cubic Ag<sub>2</sub>O (Pn-3m), +1.6% strain along [110], no Poisson relaxation / HSE03 / theoretical VBM–CBM gap 0.84 eV [experimental value: unstrained Ag2O (Pn-3m): band gap 1.2 eV]
SmKO2 (P63/mmc) / DFT-PBE / theoretical VBM–CBM gap 0.00 eV
GaBAs2 (R3m) / DFT-HSE06 / theoretical VBM–CBM gap 0.93 eV
Zr<sub>3</sub>Al<sub>3</sub>C<sub>5</sub> (P6<sub>3</sub>/mmc), under uniaxial strain of +3% in the [0001] direction / PW91 / theoretical VBM–CBM gap 0.00 eV [experimental value: unstrained Zr3Al3C5 (P63/mmc): band gap 0 eV (metallic, no gap)]
GaAl5Sb3As3 (Pm), +1% uniaxial strain along [001] / DFT-PBE / theoretical VBM–CBM gap 0.58 eV
LaAlO3 (Imma) / HSE06@PBE / theoretical VBM–CBM gap 5.59 eV [experimental value: LaAlO3 (perovskite): band gap 5.6 eV (d-state bandgap)]
MgZn<sub>6</sub>O<sub>7</sub> (Imm2), biaxially strained by +1% in the (001) plane / r2SCAN+D4 / theoretical VBM–CBM gap 1.34 eV
sinoite (Si<sub>2</sub>N<sub>2</sub>O), biaxially strained by +1% in the (100) plane / PBE0@PBE / theoretical VBM–CBM gap 7.16 eV
ordered In<sub>0.5</sub>Ga<sub>0.5</sub>P<sub>0.5</sub>As<sub>0.5</sub> (R3m), +2.4% (0001) biaxial strain, out-of-plane dimension fixed / DFT-HSE06 / theoretical VBM–CBM gap 0.68 eV
TaNiAl2 (I4/mmm), at 6 GPa / optB88-vdW / theoretical VBM–CBM gap 0.00 eV
MnNiCl<sub>4</sub>, isolated sheet / r2SCAN+rVV10 / theoretical VBM–CBM gap 1.60 eV
RbAlO<sub>2</sub> (Fd-3m) / HSE06@PBE / theoretical VBM–CBM gap 4.95 eV
BiCl<sub>3</sub>, isolated sheet / DFT-HSE06 / theoretical VBM–CBM gap 4.30 eV
CuAl3 (R-3m), +1.5% biaxial strain in the (11-20) plane, other dimensions held / DFT-PBEsol / theoretical VBM–CBM gap 0.00 eV
ordered Hf<sub>0.5</sub>Zr<sub>0.5</sub>O<sub>2</sub> (C2/m) / DFT-PBEsol / theoretical VBM–CBM gap 3.38 eV
InPS<sub>3</sub> (Immm) / DFT-HSE06 / theoretical VBM–CBM gap 2.33 eV
Bi<sub>2</sub>S<sub>3</sub> (R-3m) / PBEsol+D3 / theoretical VBM–CBM gap 0.31 eV [experimental value: Bi2S3 (orthorhombic, Pnma): band gap 1.3 eV]
K<sub>2</sub>NiO<sub>2</sub> (I4/mmm), -3% (001) biaxial strain, out-of-plane dimension fixed / PBE+U / theoretical VBM–CBM gap 3.09 eV
ordered Cd<sub>0.8</sub>Hg<sub>0.2</sub>S<sub>0.2</sub>Se<sub>0.8</sub> (R3m), at p = 6 GPa / DFT-PBEsol (remark: doubtful: the gap is so narrow that the bands may be crossed or inverted) / theoretical VBM–CBM gap 0.12 eV
ferroelectric orthorhombic ZrO<sub>2</sub>, +3% (100) biaxial strain, out-of-plane dimension fixed / HSE06@PBE / theoretical VBM–CBM gap 5.66 eV [experimental value: unstrained ZrO2 (phase not stated): band gap 5.8 eV (indirect)]
PtPd3Ge2Si2 (Pm), +4.5% shear strain between [010] and [001] / DFT-r2SCAN / theoretical VBM–CBM gap 0.00 eV
KInTe<sub>2</sub> (I4/mcm) / GLLB-SC / theoretical VBM–CBM gap 1.91 eV
Fe2PtNi (Pmmm), +0.8% biaxial strain in the (010) plane / WC / theoretical VBM–CBM gap 0.00 eV
ordered In<sub>0.5</sub>Ga<sub>0.5</sub>As (Aem2), under uniaxial strain of -1% in the [001] direction / PBE0 / theoretical VBM–CBM gap 1.46 eV [experimental value: In0.5Ga0.5As (alloy, F-43m): band gap 0.72 eV (polycrystal, 300 K, direct, n = 5e16 to 2.5e18 cm-3, photoconductivity)]
Y2GaN3 (P3m1), on the lattice of In2GaN3 / AM05 / theoretical VBM–CBM gap 1.38 eV
hexagonal GaP / DFT-PBE / theoretical VBM–CBM gap 1.28 eV [experimental value: GaP (P63mc): band gap 2.19 eV (nanostructure, film, 10 K, photoluminescence excitation)]
Hf<sub>2</sub>ZrSiO<sub>8</sub> (Amm2) / DFT-PBE / theoretical VBM–CBM gap 3.45 eV
Hf<sub>2</sub>TiO<sub>6</sub> (I4/mmm), at p = 4 GPa / DFT-PBE / theoretical VBM–CBM gap 1.54 eV
PdTe (R-3m) / DFT (LDA) / theoretical VBM–CBM gap 0.00 eV [experimental value: PdTe (P63/mmc): band gap 0 eV (a metal, no gap)]
ordered InTe<sub>0.375</sub>Se<sub>0.375</sub>S<sub>0.25</sub> (Pm) / DFT (LDA) (remark: doubtful: the gap is so narrow that the bands may be crossed or inverted) / theoretical VBM–CBM gap 0.11 eV
W3MoSe4Te4 (Pmm2), +1.5% biaxial strain in the (010) plane / PBE0@PBE / theoretical VBM–CBM gap 1.70 eV
cubic CaTiO<sub>3</sub> (Pm-3m) / WC / theoretical VBM–CBM gap 1.90 eV [experimental value: CaTiO3 (perovskite, Pnma): band gap 3.56 eV]